Relaxed structures from a DFT study of interstitial Ni in MgAl2O4 (Fd-3m)

They can include metastable forms and reference structures, such as a clean host or a free molecule. Learned potentials proposed many of the starting structures, and made any amorphous part.

A periodic cell (Al24Mg12NiO48, charge +2, atomic moments summing to 2 μB), relaxed in r2SCAN with forces of up to 0.12 eV/Å left:
85
Lattice="-8.0847 -4.0424 4.0424 -4.0424 4.0424 8.0847 -4.0424 8.0847 -4.0424" pbc="T T T"
Al -6.039 8.053 -2.056
Al -4.042 6.056 -2.007
O -5.962 6.181 -1.882
O -10 3.965 -0.09
O -4.169 6.192 -0.085
O -6.009 8.011 -0.087
Al -2.011 2.011 -0.016
Al -8.102 4.038 0.02
Al -6.048 6.044 0.018
O -3.924 1.887 0.117
O -6.203 4.167 0.106
O -7.997 6.079 0.122
Ni -7.969 8.203 0.257
Mg -6.25 9.928 0.369
Mg -7.08 1.007 1.004
Mg -11.128 5.044 1.038
O -10.222 1.91 1.933
O -7.996 4.176 1.905
O -6.192 5.949 1.91
O -3.936 0.094 1.997
O -2.129 1.898 1.991
Al -4.071 2.038 1.97
Al -6.078 4.048 2.012
O -8.177 -0.137 2.12
O -5.952 2.131 2.12
O -4.157 3.916 2.121
Al -8.1 6.047 2.083
O -8.221 7.957 2.147
Al -10.1 8.104 2.054
O -12.25 3.937 2.166
O -10.036 6.183 2.163
Mg -5.194 -1.169 2.849
Mg -9.107 3.046 3.027
Mg -5.09 7.107 3.005
O -8.178 -1.915 3.927
O -9.988 -0.129 3.944
O -4.125 2.078 3.921
O -5.952 3.924 3.918
O -10.018 7.984 3.943
Al -8.084 0.003 3.99
Al -6.082 2.048 4.024
Al -4.077 4.07 4.02
O -8.204 6.186 3.956
O -6.036 0.103 4.122
O -7.953 1.905 4.098
Al -12.096 4.026 4.061
Al -10.105 6.085 4.059
Al -8.077 8.103 4.059
O -10.229 4.185 4.151
O -12.166 5.969 4.167
O -6.179 8.197 4.175
O -7.983 10.003 4.18
Mg -11.127 1.005 5.039
Mg -7.072 5.054 5.045
Mg -11.111 9.102 5.072
O -7.901 0.162 5.851
O -6.165 1.926 5.922
O -3.955 4.137 5.92
O -10.238 5.976 5.95
Al -8.063 2.05 6.022
O -12.008 4.167 5.958
O -7.982 8.198 5.978
O -9.979 2.113 6.146
Al -10.109 4.051 6.062
Al -12.107 6.083 6.133
Al -14.169 8.077 6.106
Al -6.075 8.083 6.065
O -8.2 3.934 6.158
O -14.018 6.201 6.233
O -5.958 6.165 6.17
O -12.247 8.014 6.207
Mg -8.963 -0.896 6.892
Mg -5.036 3.008 7.058
Mg -9.102 7.075 7.083
Al -10.123 2.005 8.02
O -8.205 2.108 7.962
O -9.988 3.922 7.975
O -12.238 6.19 8.008
O -12.024 1.891 8.13
Al -8.087 4.024 8.057
Al -14.162 6.059 8.104
O -10.225 -0.06 8.162
O -6.18 4.143 8.205
O -10.281 1.825 9.879
Al -12.169 1.996 10.065

A periodic cell (Al24Mg12NiO48, charge +4), relaxed in r2SCAN with forces of up to 0.12 eV/Å left:
85
Lattice="-8.0847 -4.0424 4.0424 -4.0424 4.0424 8.0847 -4.0424 8.0847 -4.0424" pbc="T T T"
Al -4.051 6.075 -1.991
Al -6.042 8.059 -2.044
O -5.969 6.2 -1.858
O -9.983 3.988 -0.081
O -4.183 6.238 -0.065
Al -2.042 1.996 -0.004
Al -8.098 3.929 0.023
Al -6.031 6.05 0.033
O -6.127 8.034 -0.046
O -3.961 1.832 0.145
O -6.229 4.186 0.107
O -7.974 6.266 0.144
Ni -8.005 8.174 0.151
Mg -6.236 9.952 0.392
Mg -7.074 0.98 1.016
Mg -11.132 5.055 1.055
O -10.237 1.917 1.941
O -8.001 4.2 1.876
O -6.185 5.945 1.916
O -2.149 1.893 1.985
Al -4.078 2.039 1.982
Al -6.078 4.05 2.019
O -8.186 8 2.003
Al -10.094 8.118 2.045
O -8.195 -0.14 2.142
O -5.952 2.127 2.133
Al -8.087 6.061 2.079
O -3.935 0.1 2.225
O -4.157 3.894 2.155
O -12.276 3.965 2.203
O -10.011 6.21 2.153
Mg -5.241 -1.243 2.837
Mg -9.096 3.043 3.012
Mg -5.099 7.141 2.994
O -8.198 -1.909 3.936
O -5.939 3.913 3.925
O -8.181 6.25 3.921
O -9.974 8.019 3.909
O -10.062 -0.139 3.954
Al -8.228 -0.001 3.989
O -4.115 1.965 3.961
Al -6.092 2.06 4.029
Al -4.08 4.14 4.033
Al -10.087 6.107 4.046
O -5.854 0.111 4.147
O -7.945 1.861 4.07
Al -12.024 4.051 4.064
O -10.19 4.209 4.133
Al -8.074 8.135 4.12
O -12.171 5.977 4.159
O -6.2 8.204 4.18
O -7.993 10.021 4.191
Mg -7.067 5.082 5.012
Mg -11.164 1.022 5.06
Mg -11.096 9.11 5.071
O -7.885 0.136 5.806
O -6.179 1.926 5.912
O -3.976 4.136 5.917
O -11.997 4.175 5.94
O -10.229 5.991 5.93
Al -8.066 2.036 5.998
Al -10.105 4.057 6.041
O -8.005 8.215 6.003
O -9.971 2.109 6.134
O -8.197 3.929 6.093
Al -12.101 6.08 6.124
Al -14.182 8.075 6.11
Al -6.106 8.084 6.067
O -14.011 6.212 6.25
O -5.983 6.164 6.186
O -12.243 8.033 6.224
Mg -8.977 -0.89 6.873
Mg -5.055 3.009 7.06
Mg -9.112 7.069 7.1
Al -8.09 4.013 7.929
Al -10.129 2.013 8.007
O -8.204 2.111 7.951
O -9.967 3.924 7.964
O -12.236 6.148 8.008
O -12.038 1.925 8.121
Al -14.173 6.057 8.111
O -10.249 -0.073 8.154
O -6.235 4.118 8.233
O -10.315 1.809 9.851
Al -12.194 1.997 10.068

A periodic cell (Al24Mg12NiO48, charge +4, atomic moments summing to 1.9 μB), relaxed in r2SCAN with forces of up to 0.14 eV/Å left:
85
Lattice="-8.0847 -4.0424 4.0424 -4.0424 4.0424 8.0847 -4.0424 8.0847 -4.0424" pbc="T T T"
Al -4.064 6.074 -1.994
O -5.975 6.195 -1.867
O -10.006 3.974 -0.086
O -4.195 6.232 -0.074
Al -2.039 2.001 -0.007
Al -8.105 3.992 0.022
Al -6.055 6.032 0.023
O -6.131 8.026 -0.042
O -3.947 1.858 0.135
O -6.216 4.162 0.104
O -7.991 6.113 0.135
Ni -7.996 8.187 0.205
Mg -6.241 9.966 0.354
Mg -7.075 0.994 1.011
Mg -11.135 5.063 1.047
O -10.247 1.912 1.932
O -7.998 4.16 1.897
O -6.19 5.937 1.913
Al -2.02 -0.023 1.989
O -2.139 1.9 1.993
Al -4.075 2.041 1.977
Al -6.074 4.033 2.013
O -8.192 -0.127 2.139
O -3.938 0.097 2.111
O -5.95 2.121 2.133
O -4.164 3.908 2.131
Al -8.068 6.004 2.082
O -8.183 8.001 2.063
O -12.282 3.966 2.195
O -9.982 6.224 2.152
Mg -5.194 -1.222 2.838
Mg -9.098 3.025 3.024
Mg -5.092 7.121 2.994
O -8.193 -1.895 3.938
O -4.115 2.048 3.938
O -5.953 3.924 3.918
O -8.183 6.223 3.931
O -9.99 8.01 3.924
O -10.057 -0.128 3.951
Al -8.224 0.008 3.99
Al -6.074 2.07 4.029
Al -4.083 4.103 4.02
O -7.934 1.864 4.079
Al -12.043 4.043 4.062
O -10.199 4.206 4.127
Al -10.088 6.103 4.06
Al -8.082 8.112 4.112
O -5.832 0.122 4.174
O -12.168 5.974 4.152
O -6.198 8.202 4.175
O -7.995 10.011 4.181
Mg -7.065 5.066 5.034
Mg -11.168 1.026 5.055
Mg -11.114 9.108 5.073
O -7.879 0.144 5.81
O -6.174 1.941 5.923
O -3.971 4.147 5.916
O -11.999 4.175 5.94
O -10.23 5.987 5.934
Al -8.065 2.05 6.01
O -8 8.212 5.99
Al -6.061 0.064 6.103
O -9.973 2.113 6.131
O -8.199 3.933 6.127
Al -10.1 4.056 6.052
Al -12.098 6.077 6.127
Al -6.099 8.079 6.069
O -14.025 6.204 6.235
O -5.973 6.171 6.182
O -12.263 8.009 6.212
Mg -8.978 -0.873 6.872
Mg -5.051 3.028 7.06
Mg -9.104 7.065 7.098
Al -10.132 2.011 8.012
O -8.209 2.111 7.953
O -9.979 3.923 7.964
Al -8.092 4.022 7.998
O -12.245 6.169 8.002
O -12.034 1.909 8.122
Al -14.171 6.067 8.108
O -10.237 -0.057 8.159
O -6.212 4.134 8.22
O -10.305 1.828 9.867
Al -10.154 0.005 10.147
Al -12.184 2.007 10.063

A periodic cell (Al24Mg12NiO48), relaxed in r2SCAN with forces of up to 0.11 eV/Å left:
85
Lattice="-8.0847 -4.0424 4.0424 -4.0424 4.0424 8.0847 -4.0424 8.0847 -4.0424" pbc="T T T"
Al -4.03 6.069 -2.041
O -5.933 6.171 -1.934
O -9.966 3.955 -0.091
O -4.125 6.172 -0.131
O -5.903 7.958 -0.144
Al -2.04 1.983 -0.037
Al -8.055 4.049 0.012
Al -6.039 6.072 -0.021
O -3.944 1.894 0.092
O -6.139 4.175 0.094
O -7.94 5.942 0.121
Mg -7.059 1.012 1.038
Mg -11.1 5.103 0.989
Mg -6.841 9.041 1.122
O -3.901 0.065 1.846
O -2.097 1.873 1.835
O -10.209 1.907 1.901
O -7.939 4.164 1.935
O -6.136 5.975 1.902
Al -1.994 -0.011 1.971
Al -4.011 2.005 2.019
Al -6.011 4.097 1.976
Al -8.065 6.064 2.037
O -8.192 -0.128 2.134
O -5.977 2.227 2.107
O -12.203 3.934 2.105
O -4.13 3.944 2.122
Al -10.176 8.035 2.055
O -9.976 6.129 2.197
O -8.129 7.946 2.17
Mg -5.004 -1.138 2.941
Mg -9.146 3.068 2.995
Mg -5.025 7.069 3.053
O -8.261 -1.984 3.9
O -10.017 -0.137 3.915
O -3.712 2.206 3.888
O -5.918 3.996 3.938
O -9.989 7.979 3.93
Al -6.351 2.27 3.999
Al -12.105 4.044 4.023
Al -3.957 4.04 4.034
O -8.18 6.174 3.959
Al -8.064 8.084 4.046
Al -8.129 -0.093 4.051
O -8.08 1.873 4.129
Al -10.09 6.058 4.062
O -7.955 9.996 4.135
O -6.303 -0.326 4.229
Ni -4.869 0.815 4.179
O -10.218 4.151 4.171
O -12.013 5.96 4.165
O -6.145 8.207 4.15
Mg -11.104 1.005 5.031
Mg -11.108 9.102 5.033
Mg -7.091 5.066 5.078
O -3.918 4.122 5.937
O -7.963 8.199 5.941
O -8.048 0.086 5.972
O -6.304 1.925 5.966
O -12.028 4.166 5.958
O -10.205 5.958 5.961
Al -8.158 1.983 6.096
Al -10.121 4.041 6.073
Al -12.09 6.086 6.084
O -5.962 6.174 6.144
Al -14.127 8.094 6.068
O -10.031 2.132 6.183
O -8.223 3.917 6.152
O -13.972 6.215 6.223
O -12.204 8.002 6.189
Mg -5.054 2.989 7.027
Mg -9.157 -1.064 7.089
Mg -9.079 7.083 7.069
O -8.221 2.128 7.984
O -10.007 3.935 7.977
O -12.199 6.192 7.999
Al -10.114 2.029 8.095
Al -8.081 4.027 8.058
O -6.179 4.117 8.132
Al -14.12 6.083 8.103
O -10.153 0.155 8.202
O -12.009 1.9 8.196
O -10.242 1.89 9.984
Al -12.139 1.993 10.1
Al -14.138 4.037 10.098

A periodic cell (Al24Mg12NiO48, charge +1, atomic moments summing to 1 μB), relaxed in r2SCAN with forces of up to 0.11 eV/Å left:
85
Lattice="-8.0847 -4.0424 4.0424 -4.0424 4.0424 8.0847 -4.0424 8.0847 -4.0424" pbc="T T T"
Al -4.065 6.047 -2.014
O -5.983 6.169 -1.9
O -10.017 3.929 -0.081
O -4.194 6.178 -0.1
O -6.005 7.999 -0.135
Al -1.997 2.019 -0.031
Al -8.105 4.029 0.028
Al -6.103 6.048 0.009
O -3.902 1.919 0.079
O -6.193 4.142 0.112
O -8.015 5.921 0.127
Mg -6.223 9.96 0.333
Ni -7.834 8.455 0.578
Mg -7.068 1.002 1
Mg -11.142 5.03 1.018
O -3.931 0.108 1.846
O -10.24 1.9 1.93
Al -4.064 2.039 1.944
O -7.99 4.134 1.931
O -6.21 5.941 1.913
Al -2.026 -0.034 1.972
O -2.118 1.912 1.973
Al -6.073 4.044 2.005
O -8.178 -0.119 2.113
O -5.949 2.135 2.101
O -12.263 3.92 2.144
O -4.157 3.947 2.093
Al -8.127 6.006 2.076
Al -10.118 8.081 2.056
O -10.074 6.15 2.168
O -8.27 7.855 2.266
Mg -5.047 -1.045 2.972
Mg -9.127 3.035 3.031
Mg -5.098 7.089 3.009
O -4.117 2.155 3.834
O -8.175 -1.903 3.926
O -9.973 -0.116 3.934
O -5.94 3.935 3.916
Al -8.056 0.02 3.986
Al -6.065 2.041 4.009
Al -12.136 4.008 4.048
Al -4.063 4.081 3.999
O -8.241 6.125 3.992
O -10.065 7.953 3.964
O -6.12 0.124 4.13
O -7.955 1.933 4.105
O -10.263 4.161 4.15
Al -10.132 6.059 4.06
Al -8.105 8.055 4.089
O -12.188 5.957 4.159
O -6.192 8.18 4.177
O -8.001 9.973 4.176
Mg -11.126 1.016 5.018
Mg -7.058 5.045 5.053
Mg -11.142 9.099 5.072
O -7.912 0.183 5.86
O -6.143 1.925 5.919
O -3.917 4.162 5.918
Al -8.057 2.058 6.016
O -12.035 4.154 5.952
O -10.261 5.953 5.95
O -7.99 8.182 5.981
O -9.982 2.114 6.145
Al -10.125 4.036 6.056
Al -12.125 6.068 6.136
Al -14.144 8.108 6.122
Al -6.068 8.082 6.062
O -8.201 3.935 6.151
O -14.022 6.209 6.223
O -5.933 6.172 6.158
O -12.244 7.983 6.203
Mg -8.956 -0.888 6.879
Mg -5.006 3.01 7.042
Mg -9.12 7.065 7.072
O -8.191 2.113 7.938
Al -10.092 2.021 8.046
O -9.99 3.932 7.95
Al -8.075 4.038 8.046
O -12.25 6.17 8.01
O -11.991 1.908 8.148
Al -14.18 6.044 8.092
O -10.197 -0.025 8.165
O -6.146 4.158 8.168
O -10.204 1.89 9.942
Al -12.123 2.021 10.077

A periodic cell (Al24Mg12NiO48, charge +3, atomic moments summing to 1 μB), relaxed in r2SCAN with forces of up to 0.13 eV/Å left:
85
Lattice="-8.0847 -4.0424 4.0424 -4.0424 4.0424 8.0847 -4.0424 8.0847 -4.0424" pbc="T T T"
Al -4.055 6.067 -2
Al -6.049 8.059 -2.031
O -5.971 6.192 -1.869
O -10.005 3.978 -0.088
O -4.187 6.224 -0.077
Al -2.032 2.006 0.003
Al -8.101 4.021 0.017
Al -6.054 6.027 0.024
O -6.092 8.017 -0.044
O -6.201 4.158 0.11
O -7.995 6.052 0.118
O -3.95 1.843 0.151
Ni -7.994 8.194 0.177
Mg -6.261 9.951 0.382
Mg -7.077 1.002 1.012
Mg -11.138 5.048 1.049
O -10.239 1.915 1.939
O -7.996 4.17 1.903
O -6.194 5.946 1.907
O -2.137 1.903 1.995
Al -4.076 2.059 2
Al -6.082 4.047 2.014
O -8.193 7.968 2.022
O -8.192 -0.136 2.133
O -5.951 2.128 2.133
O -4.165 3.923 2.124
Al -8.096 6.034 2.056
O -3.928 0.114 2.229
O -12.277 3.956 2.193
O -10.025 6.197 2.15
Mg -5.211 -1.25 2.876
Mg -9.099 3.038 3.02
Mg -5.1 7.121 2.993
O -8.193 -1.905 3.934
O -4.125 2.11 3.944
O -5.959 3.934 3.917
O -8.192 6.235 3.917
O -9.984 8.01 3.907
O -10.04 -0.13 3.951
Al -8.182 0.005 3.987
Al -6.074 2.071 4.03
Al -4.083 4.091 4.027
Al -10.096 6.098 4.042
O -5.893 0.117 4.149
O -7.942 1.874 4.082
Al -12.065 4.043 4.069
O -10.212 4.197 4.137
Al -8.071 8.125 4.086
O -12.171 5.973 4.163
O -6.191 8.206 4.174
O -7.99 10.013 4.182
Mg -7.072 5.085 5.012
Mg -11.156 1.026 5.05
Mg -11.101 9.106 5.064
O -7.889 0.147 5.82
O -6.173 1.933 5.92
O -3.969 4.147 5.927
O -10.231 5.986 5.929
Al -8.062 2.043 6.005
Al -10.112 4.058 6.044
O -12.002 4.177 5.952
O -7.999 8.203 5.989
Al -6.051 0.029 6.079
O -9.971 2.116 6.137
O -8.199 3.938 6.107
Al -12.107 6.094 6.132
Al -14.178 8.079 6.106
Al -6.097 8.086 6.064
O -14.019 6.208 6.239
O -5.981 6.167 6.188
O -12.247 8.024 6.2
Mg -8.966 -0.886 6.888
Mg -5.05 3.018 7.064
Mg -9.105 7.063 7.097
Al -10.132 2.004 8.015
O -8.203 2.124 7.957
O -9.973 3.927 7.968
Al -8.092 4.023 7.954
O -12.237 6.184 8.009
O -12.037 1.908 8.124
Al -14.162 6.071 8.107
O -10.227 -0.048 8.158
O -6.228 4.127 8.238
O -10.303 1.826 9.865
Al -12.187 1.997 10.061

A periodic cell (Al24Mg12NiO48, charge +3, atomic moments summing to 2.9 μB), relaxed in r2SCAN with forces of up to 0.13 eV/Å left:
85
Lattice="-8.0847 -4.0424 4.0424 -4.0424 4.0424 8.0847 -4.0424 8.0847 -4.0424" pbc="T T T"
Al -2.039 4.042 -2.016
Al -4.049 6.066 -2.002
O -5.969 6.19 -1.873
O -10.001 3.964 -0.086
O -4.189 6.215 -0.079
O -6.092 8.022 -0.071
Al -2.021 2.01 -0.02
Al -8.104 4.011 0.023
Al -6.055 6.026 0.02
O -3.928 1.878 0.12
O -6.208 4.161 0.111
O -7.994 6.097 0.142
Ni -7.972 8.195 0.33
Mg -6.23 9.969 0.345
Mg -7.075 1.001 1.003
Mg -11.128 5.05 1.04
O -10.234 1.91 1.935
O -7.992 4.158 1.908
O -6.19 5.941 1.916
Al -2.011 -0.029 1.967
O -3.938 0.091 2.005
O -2.134 1.894 1.995
Al -4.071 2.031 1.971
Al -6.069 4.034 2.015
O -8.18 -0.132 2.123
O -5.946 2.122 2.126
O -4.156 3.906 2.129
Al -8.085 6.001 2.094
O -8.167 7.95 2.125
O -12.27 3.95 2.181
O -10.008 6.209 2.155
Mg -5.164 -1.196 2.83
Mg -9.102 3.028 3.028
Mg -5.084 7.111 3.005
O -8.18 -1.905 3.932
O -10.011 -0.125 3.947
O -4.115 2.057 3.939
O -5.948 3.92 3.922
O -9.996 7.996 3.924
Al -8.135 0.003 3.978
Al -6.073 2.055 4.022
Al -4.075 4.082 4.025
O -8.197 6.201 3.951
O -5.937 0.106 4.133
O -7.935 1.885 4.091
Al -12.07 4.036 4.058
O -10.216 4.194 4.136
O -12.165 5.975 4.148
Al -10.098 6.087 4.063
Al -8.078 8.106 4.114
O -6.192 8.196 4.17
O -7.994 10 4.182
Mg -11.148 1.012 5.043
Mg -7.064 5.059 5.045
Mg -11.11 9.102 5.071
O -7.896 0.155 5.824
O -6.158 1.912 5.922
O -3.956 4.141 5.921
O -12.012 4.172 5.942
O -10.24 5.98 5.94
Al -8.066 2.055 6.015
O -7.993 8.202 5.996
Al -6.091 0.029 6.103
O -9.977 2.111 6.134
O -8.196 3.932 6.145
Al -10.106 4.051 6.057
Al -12.109 6.083 6.131
Al -14.174 8.08 6.107
O -14.022 6.2 6.226
O -5.959 6.172 6.172
O -12.248 8.017 6.211
Mg -8.975 -0.88 6.869
Mg -5.036 3.014 7.057
Mg -9.107 7.064 7.093
Al -10.124 2.004 8.014
O -8.202 2.103 7.952
O -9.987 3.92 7.965
Al -8.091 4.022 8.042
O -12.243 6.177 8.005
O -12.024 1.897 8.127
Al -14.168 6.058 8.102
O -10.225 -0.056 8.155
O -6.186 4.142 8.199
O -10.285 1.826 9.875
Al -12.169 1.999 10.063

A periodic cell (Al24Mg12NiO48, charge -2), relaxed in r2SCAN with forces of up to 0.15 eV/Å left:
85
Lattice="-8.0847 -4.0424 4.0424 -4.0424 4.0424 8.0847 -4.0424 8.0847 -4.0424" pbc="T T T"
Al -4.005 6.092 -2.087
O -5.916 6.179 -1.987
O -4.12 6.19 -0.184
O -5.89 7.976 -0.207
Al -2.054 1.932 -0.139
O -9.953 3.978 -0.117
Al -6.046 6.096 -0.07
O -3.932 1.897 0.018
Al -8.045 4.082 -0.039
O -6.137 4.181 0.032
O -7.944 5.958 0.107
Mg -11.078 5.21 0.913
Mg -6.941 9.15 0.937
Mg -7.088 1.044 1.009
O -2.023 1.824 1.676
O -6.097 5.946 1.843
Al -1.968 -0.017 1.884
O -3.897 0.133 1.854
O -10.176 1.94 1.888
O -7.899 4.137 1.901
Al -5.969 4.098 1.917
Al -3.911 2.036 1.958
O -5.881 2.192 2.028
O -12.167 3.948 2.047
O -4.12 3.999 2.014
Al -8.031 6.058 2.032
O -8.183 -0.084 2.152
O -7.899 7.872 2.219
O -9.949 6.023 2.293
Al -10.566 7.824 2.26
Mg -9.079 3.05 3.015
Mg -5.069 7.089 3.003
Mg -5.041 -0.815 3.181
O -3.333 2.401 3.632
O -8.343 -2.033 3.817
O -5.867 3.98 3.847
O -10.047 -0.124 3.859
Al -6.171 2.165 3.851
Al -12.11 4.056 3.975
Al -3.908 4.071 4.002
O -8.115 6.099 3.979
O -9.959 7.801 4.048
Al -8.032 8.057 4.025
Al -8.193 -0.126 4.09
O -12.018 5.955 4.13
Al -10.016 5.961 4.121
O -7.932 9.988 4.122
O -7.985 1.859 4.191
O -10.209 4.097 4.186
O -6.092 8.235 4.165
O -6.509 -0.606 4.455
Mg -11.087 9.16 4.901
Mg -11.08 1.052 4.984
Ni -5.072 0.876 5.144
Mg -7.027 4.972 5.058
O -12.045 4.171 5.923
O -3.901 4.178 5.909
O -7.94 8.214 5.918
O -8.325 0.012 6.032
O -10.209 5.908 5.975
Al -12.11 6.104 6.037
O -8.221 3.889 6.147
Al -10.144 4.02 6.084
O -5.973 6.198 6.071
O -12.17 8.025 6.149
Al -8.202 1.95 6.17
O -10.065 2.16 6.196
O -13.974 6.24 6.166
O -6.503 1.605 6.606
Mg -5.032 2.855 6.864
Mg -9.076 7.094 7.011
Mg -9.435 -1.148 7.186
O -10.043 3.998 7.961
O -6.195 4.06 8.037
O -12.204 6.218 7.96
O -8.335 2.216 8.081
Al -8.093 4.036 8.062
Al -14.123 6.101 8.054
O -12.015 1.962 8.19
Al -10.135 2.122 8.173
O -10.105 0.308 8.273
Al -10.057 0.098 10.117
Al -12.132 2.023 10.088
O -10.235 2.024 10.076
Al -14.126 4.063 10.071

A periodic cell (Al24Mg12NiO48, charge -1, atomic moments summing to 0.7 μB), relaxed in r2SCAN with forces of up to 0.23 eV/Å left:
85
Lattice="-8.0847 -4.0424 4.0424 -4.0424 4.0424 8.0847 -4.0424 8.0847 -4.0424" pbc="T T T"
Al -4.014 6.063 -2.073
O -5.917 6.162 -1.973
O -4.106 6.161 -0.166
O -5.869 7.944 -0.2
Al -2.048 1.955 -0.082
O -9.955 3.961 -0.102
Al -6.03 6.072 -0.064
Al -8.048 4.064 -0.019
O -3.935 1.889 0.066
O -6.131 4.174 0.056
O -7.936 5.95 0.1
Mg -11.105 5.118 0.95
Mg -7.085 1.009 1.008
Mg -6.779 9.06 1.027
O -2.061 1.846 1.765
Al -1.981 -0.025 1.927
O -3.908 0.101 1.866
O -10.191 1.912 1.887
Al -5.979 4.1 1.935
O -7.919 4.153 1.903
O -6.1 5.956 1.85
Al -3.957 2 2.015
O -5.928 2.189 2.038
Al -8.039 6.071 2.012
O -8.203 -0.107 2.137
O -12.177 3.924 2.069
O -4.112 3.948 2.084
O -9.978 6.104 2.205
O -7.945 7.907 2.174
Mg -9.125 3.067 2.985
Mg -5.036 7.061 3.028
Mg -5.032 -0.912 3.109
Al -6.303 2.212 3.83
O -3.543 2.252 3.789
O -8.293 -1.992 3.876
O -10.048 -0.139 3.878
O -5.921 3.997 3.862
O -8.155 6.139 3.942
Al -12.091 4.031 3.989
Al -3.953 4.023 4.042
O -9.984 7.885 3.969
Al -8.045 8.074 4.009
Al -8.187 -0.093 4.064
O -12.018 5.947 4.143
Al -10.061 6.017 4.073
O -6.112 8.211 4.149
O -7.935 9.987 4.126
O -8.055 1.886 4.156
O -10.21 4.132 4.165
O -6.424 -0.331 4.31
Ni -4.932 1.048 4.949
Mg -11.09 1.015 5.019
Mg -11.108 9.127 4.976
Mg -7.069 5.02 5.057
O -12.039 4.167 5.932
O -3.906 4.166 5.945
O -7.954 8.19 5.912
O -8.226 0.043 6
O -10.204 5.935 5.957
Al -6.054 8.078 6.03
Al -8.193 1.978 6.133
Al -10.131 4.034 6.075
Al -12.089 6.099 6.061
O -5.968 6.172 6.113
Al -6.387 -0.144 6.186
O -10.059 2.153 6.19
O -8.228 3.91 6.154
O -13.954 6.233 6.198
O -12.182 8.012 6.168
O -6.426 1.744 6.345
Mg -5.036 2.928 6.954
Mg -9.068 7.076 7.039
Mg -9.305 -1.113 7.153
O -8.29 2.165 8.035
O -10.027 3.964 7.965
O -12.195 6.201 7.978
Al -10.129 2.071 8.142
Al -8.091 4.028 8.067
O -6.182 4.085 8.1
Al -14.115 6.084 8.074
O -10.141 0.225 8.246
O -12.012 1.921 8.203
Al -10.067 0.06 10.121
Al -12.128 2.014 10.103
O -10.221 1.971 10.051

A periodic cell (Al24Mg12NiO48, charge +4), relaxed in r2SCAN with forces of up to 0.14 eV/Å left:
85
Lattice="-8.0847 -4.0424 4.0424 -4.0424 4.0424 8.0847 -4.0424 8.0847 -4.0424" pbc="T T T"
Al -4.045 6.087 -1.973
Al -6.008 8.069 -2.029
O -5.986 6.212 -1.828
Al -1.943 2.009 -0.06
O -10.016 3.901 -0.082
O -4.251 6.264 -0.074
O -5.955 8.246 -0.064
Al -8.095 4.016 0.05
Al -6.064 5.946 0.035
O -6.176 4.11 0.149
O -3.838 1.924 0.156
O -7.932 6.112 0.177
Mg -7.822 8.36 0.515
Mg -7.061 1.049 1.046
Mg -11.102 5.074 1.095
O -7.955 4.159 1.93
O -6.138 5.932 1.938
O -3.884 0.135 1.994
O -10.202 1.92 2.048
Al -4.034 2.035 2
Al -10.069 0.027 2.078
O -2.076 1.941 2.147
Al -6.034 4.042 2.056
Al -8.055 6.043 2.139
O -8.14 -0.098 2.189
O -5.878 2.136 2.195
O -12.232 3.942 2.182
O -4.037 3.935 2.154
O -9.964 6.167 2.219
Al -10.068 8.083 2.154
O -8.177 7.942 2.277
Mg -5.087 -1.116 2.909
Mg -9.061 3.073 3.096
Mg -5.063 7.12 3.052
O -8.119 -1.897 3.944
O -3.889 2.138 3.958
O -5.881 3.91 3.96
O -8.136 6.159 4.026
O -9.966 7.971 4.03
O -9.926 -0.135 4.138
Al -7.962 0.005 4.051
Al -6.09 2.053 4.086
Al -12.096 4.064 4.084
Al -4.04 4.09 4.083
Ni -14.065 6.085 4.113
Al -10.005 6.095 4.093
Al -8.039 8.093 4.128
O -5.931 0.15 4.181
O -7.917 1.914 4.165
O -10.226 4.198 4.186
O -12.203 5.968 4.216
O -6.138 8.225 4.233
O -7.94 10.003 4.237
Mg -11.22 1.131 4.964
Mg -7.005 5.043 5.104
Mg -11.122 9.084 5.094
O -7.828 0.149 5.933
O -6.097 1.946 5.974
O -11.968 4.147 5.992
O -3.905 4.172 5.956
O -10.232 5.99 5.961
O -14.01 6.193 5.977
Al -7.981 2.063 6.091
Al -10.084 4.094 6.085
Al -12.095 6.072 6.138
Al -14.136 8.091 6.123
O -7.933 8.223 6.062
O -9.934 1.976 6.216
O -8.185 3.938 6.19
O -5.903 6.215 6.195
Mg -9.608 -0.228 6.315
O -12.237 8.008 6.26
Mg -4.961 3.027 7.11
Mg -9.065 7.054 7.097
O -8.168 2.163 8.009
O -9.956 3.987 7.987
O -12.289 6.154 8.002
Al -10.075 2.146 8.092
Al -8.031 4.058 8.106
O -10.165 -0.107 8.198
O -11.948 1.91 8.17
O -6.109 4.196 8.241
Al -14.153 6.057 8.254
O -10.198 1.857 9.919
Al -12.096 2.026 10.105
